When MoZn4In7Sn4Sb15I (space group P1) is calculated with r²SCAN+rVV10, the V/N is 32.3 Å^3/atom.
When Ac3AlO6 (space group P21/c) is calculated with r²SCAN, the V/N is 15.3 Å^3/atom.
We ran r²SCAN on Th3NiPt2 (space group Cmcm) and found that its V/N is 23.8 Å^3/atom.
When CsGaGeO6Ti (space group C2, No. 5) is calculated with r²SCAN, the V/N is 22.2 Å^3/atom.
Experiment gives CoP (Pnma) a volume of 11.66 Å³/atom (diffraction). We ran r²SCAN on CoP (cobalt monophosphide) (space group P21/c, No. 14) and found that its V/N is 11.8 Å^3/atom.
We ran r²SCAN+rVV10 on B5Ba10CuN12 (space group C2/m, No. 12) and found that its V/N is 19.5 Å^3/atom.
We ran r²SCAN on CHfN2O2Sr2Y2 (space group I4/mmm, No. 139) and found that its V/N is 15.1 Å^3/atom.
When pyrite-type MgSe2 is calculated with r²SCAN, the V/N is 22.5 Å^3/atom.
We ran r²SCAN on MnPd4 (space group I4/m, No. 87) and found that its V/N is 14.9 Å^3/atom.
We ran r²SCAN on Ni13Pt3Sc6Si7 (space group R3m, No. 160) and found that its V/N is 13.3 Å^3/atom.
We ran r²SCAN on GaMn5N2 (space group Cmmm, No. 65) and found that its V/N is 11.9 Å^3/atom.
We ran r²SCAN on LiInTe2 (lithium indium ditelluride) (space group Pna21, No. 33) and found that its V/N is 33.5 Å^3/atom.
We ran r²SCAN+rVV10 on SnTe8 (space group P3121, No. 152) and found that its V/N is 31.8 Å^3/atom.
We ran r²SCAN+rVV10 on ClGaHgS2 (space group Pnnm, No. 58) and found that its V/N is 23.6 Å^3/atom.
We ran r²SCAN on CsPt2Zn3 (space group Cmcm, No. 63) and found that its V/N is 21.6 Å^3/atom.
We ran r²SCAN on L21 AlCo2Ta (no spin) and found that its V/N is 12.7 Å^3/atom.